compound	space group	system	theory	remark	result	expt.
CoNi2TeO6	R3	-	DFT (PBE)	-	largest local magnetic moment (spin contribution) 2.485 μB	-
CaVS3	P4mm	-	DFT (PBE)	-	largest local magnetic moment (spin contribution) 1.045 μB	-
CsCrP2Se7	C2	+1% uniaxial strain parallel to [100]	DFT (r2SCAN)	-	largest local magnetic moment (spin contribution) 2.990 μB	-
YVCo3C	P6/mmm	-	DFT (PBE)	-	largest local magnetic moment (spin contribution) 0.000 μB	-
YNi2B	P6_222	-	DFT (PBE)	-	largest local magnetic moment (spin contribution) 0.000 μB	-
Ba2OsGaO6	Fm-3m	-	hybrid DFT (HSE06)	not the ground state	largest local magnetic moment (spin contribution) 2.101 μB	-
Mn4InFeO7	P6_3/mmc	-	PBE+U	-	largest local magnetic moment (spin contribution) 4.580 μB	-
Nb6Mn16Ge7	Fm-3m	-	DFT (PBE)	-	largest local magnetic moment (spin contribution) 1.770 μB	-
Ni3TeO6	R3	-3% (0001) biaxial strain, out-of-plane dimension fixed	SCAN	-	largest local magnetic moment (spin contribution) 1.660 μB	unstrained Ni3TeO6 (R3): ordered moment = 2.03 μB (for Ni, neutron powder diffraction)
AgCoGaF6	P321	-	PBE+U	-	largest local magnetic moment (spin contribution) 2.810 μB	-
CoFeF5	P2_1/c	-	DFT (r2SCAN)	-	largest local magnetic moment (spin contribution) 4.250 μB	-
CaCoSi2O6 pyroxene	-	-2% uniaxial strain parallel to [010]	DFT (PBEsol)	-	largest local magnetic moment (spin contribution) 2.601 μB; strain-induced change in total energy 1.897 meV per atom; uniaxial tensile stress (negative in compression) -2.514 GPa	unstrained CaCoSi2O6 (C2/c): ordered moment = 3.3 μB (for Co, neutron powder diffraction)
NaTmO2	I4_1/amd	-	DFT (PBE)	-	largest local magnetic moment (spin contribution) 1.822 μB	-
NdNiPdAl3	P6_3/mmc	(0001) plane strained biaxially by -0.5%	DFT (PBEsol)	-	largest local magnetic moment (spin contribution) 2.985 μB; average in-plane stress (tensile positive) -0.765 GPa	-
TiBiFe2O6	R3	-2.4% uniaxial strain along [0001], other dimensions held	PBE+U	-	largest local magnetic moment (spin contribution) 4.038 μB	-
MnS	P6_3/mmc	-	DFT (PBEsol)	-	largest local magnetic moment (spin contribution) 3.773 μB	MnS (α, Fm-3m): ordered moment = 5 μB (for Mn, low temperature, neutron diffraction)
MnSnSb	Fddd	-	DFT (PBE)	-	largest local magnetic moment (spin contribution) 2.860 μB	-
NaGdO2	I41/amd	+2% biaxial strain in the (001) plane	r²SCAN0	-	largest local magnetic moment (spin contribution) 6.907 μB	-
MnCl2	P-3m1	-	MS2	not the ground state	largest local magnetic moment (spin contribution) 4.510 μB	-
ScBi2FeO6	R3	+3% (0001) biaxial strain, out-of-plane dimension fixed	PBE0	-	largest local magnetic moment (spin contribution) 4.200 μB	-
VCr2O6	P4_2/mnm	-	DFT (r2SCAN)	-	largest local magnetic moment (spin contribution) 2.395 μB	-
Mn2SiO4	Fd-3m	-	rSCAN	not the ground state	largest local magnetic moment (spin contribution) 4.520 μB	Mn2SiO4 (tephroite, Pnma): ordered moment = 2.56 μB (single crystal, for Mn, 20 K, M1 site, antiferromagnetic component, in applied magnetic field, polarized neutron diffraction)
Cr4S3Se3	R3	-0.8% uniaxial strain parallel to [0001]	DFT (PBEsol)	-	largest local magnetic moment (spin contribution) 2.585 μB; strain-induced change in total energy 0.294 meV per atom; uniaxial tensile stress (negative in compression) -0.609 GPa	-
Pb2FeNbO6	Pmm2	-	DFT (PBE)	doubtful	largest local magnetic moment (spin contribution) 3.920 μB	PbFe0.5Nb0.5O3 (alloy, rhombohedral perovskite, R3): ordered moment = 2.55 μB (polycrystal, for Fe, 4.2 K, neutron diffraction)
LiFeTiO4	C2	-	DFT (PBE)	-	largest local magnetic moment (spin contribution) 3.694 μB	-
CsNiW2O8	P-3m1	-	PBE+U	-	largest local magnetic moment (spin contribution) 1.750 μB	-
Na2VSiO5	P4/nmm	-	DFT (r2SCAN)	-	largest local magnetic moment (spin contribution) 1.010 μB	-
BaFe2P2O8	P-1	+0.8% uniaxial strain along [010]	DFT (r2SCAN)	-	largest local magnetic moment (spin contribution) 3.656 μB	unstrained BaFe2P2O8 (R-3): ordered moment = 5 μB (for Fe, powder neutron diffraction)
TaNiAs	Pnma	-	DFT (PBE)	-	largest local magnetic moment (spin contribution) 0.000 μB	-
CrNbN2	R-3m	-	hybrid DFT (HSE06)	-	largest local magnetic moment (spin contribution) 2.281 μB	-
RbCr4F13	I-4	-	DFT (r2SCAN)	-	largest local magnetic moment (spin contribution) 2.860 μB	-
NiBr2	P-3m1	relaxed from the octahedral 1T phase	LDA (VWN)	-	largest local magnetic moment (spin contribution) 1.341 μB	NiBr2 (CdCl2 type, R-3m): ordered moment = 2 μB (for Ni)